tetragonal Rb3V(O2)4 in I-42m / r2SCAN+U / enthalpy of formation: -1.44 eV per atom
hexagonal ordered W0.5Mo0.5N in P63/mmc, non-spin-polarized / r²SCAN / modulus of rigidity: 240 GPa / Young's modulus (Y): 594 GPa
KCuMn3Se4 in Cmme / r²SCAN / volume per atom: 26.4 Å^3/atom
hexagonal Th5Si3N in P63/mcm / r²SCAN / density: 9.76 g cm⁻³ / energy relative to the most stable decomposition products: 28 meV per atom / energy of cohesion: 6.28 eV per atom / Fermi-level density of states: 0.59 per eV per atom
tetragonal NaBiTi2O6 in P4mm / HSE06 / calculated smallest direct gap: 4.21 eV; vs experimental value: Bi0.5Na0.5TiO3 (rhombohedral perovskite, R3c): band gap = 3.3 eV
antifluorite Li2Se / HSE06 / calculated smallest direct gap: 4.39 eV
orthorhombic Ni3Se2S in Cmcm / r²SCAN / volume per atom: 15.4 Å^3/atom
KLiTe in F-43m / HSE06 / calculated smallest direct gap: 3.44 eV